Simulation summary

ZrCdIn2 (P4/mmm) was studied in phonons alone in PBEsol, at 300 K, where its electronic mean free path ℓ at T = 300 K equals 19.6 nm.

LaGaGe7 (#38) was studied in DFT-r2SCAN, where its transport spin polarization (negative if minority spins dominate) equals 0.0 %, its lowest Drude plasma frequency in any crystal direction equals 2.13 eV, its highest Drude plasma frequency along any direction equals 2.79 eV, its resistivity–mean free path product equals 37.0 10⁻¹⁶ Ω m², its ρ × λ (best axis) equals 29.9 10⁻¹⁶ Ω m² and its (ρλ)_max (worst axis) equals 54.4 10⁻¹⁶ Ω m².

Within r2SCAN+rVV10, Rb3As2Cl9 (#164) is found to have a volume per atom of 27.6 Å³/atom.

BaN6 (barium azide) (#176) (wavelength: 800, thickness: 10) was studied in PBEsol, for the best-conducting or the mean polarisation (remark: above a zero of ε1 at 0.38 eV that is too damped to count), where its lowest plasmon energy (best-conducting or mean polarization) equals 1.17 eV.

Cd2ZrCl5 (#87) was studied in r2SCAN+D4, where its volume per atom equals 29.5 Å³/atom.

PdCl2 (Pnnm) was studied in DFT-PBE, where its heat of formation equals -0.52 eV atom⁻¹. Measurements on PdCl2 (phase not stated) find a formation enthalpy of -41 kcal/mol (298 K).

tetragonal LiYO2 was studied in DFT-PBEsol, where its calculated band gap equals 4.29 eV.

HfTi2S6 (#12) was studied in an independent-particle absorption spectrum (r2SCAN+D4, shifted to HSE06's gap) (remark: by direct transitions alone, 0.31 eV above the indirect gap), where its optical absorption edge taken at α = 1 μm⁻¹ equals 1.33 eV.

Within r2SCAN+rVV10, ZnHBr (#19) is found to have a theoretical density of 4.20 g/cc, a formation energy ΔEcp relative to the most competing phases of 34 meV atom⁻¹ and a cohesive energy Ec of 2.31 eV atom⁻¹.

Cs2SBr4 (#123) was studied in r2SCAN+rVV10, where its calculated Kane parameter Ep for the transition across the lowest direct bandgap equals 0.00 eV.

naphthalene (C10H8) was studied in r2SCAN+rVV10, where its heat of formation equals 0.00 eV atom⁻¹. Experimentally, it has a formation enthalpy of 78.53 kJ/mol (298.15 K, combustion calorimetry).

Within r2SCAN, harmonic, LiAlBr4 (Cmcm) is found to have a minimum optical phonon frequency at q = 0 (r2SCAN, imaginary given as negative) of 33 cm^-1, a largest vibrational wavenumber at the Brillouin-zone centre (r2SCAN, LO shift omitted) of 430 cm^-1, a r2SCAN minimum phonon frequency ω_min over cell-doubling modes (< 0 if imaginary) of 27 cm^-1, a r2SCAN most negative phonon frequency (0 if no imaginary modes) of 0 cm^-1, a highest frequency in the r²SCAN phonon dispersion of 448 cm^-1 and an average phonon frequency (r2SCAN) of 151 cm^-1.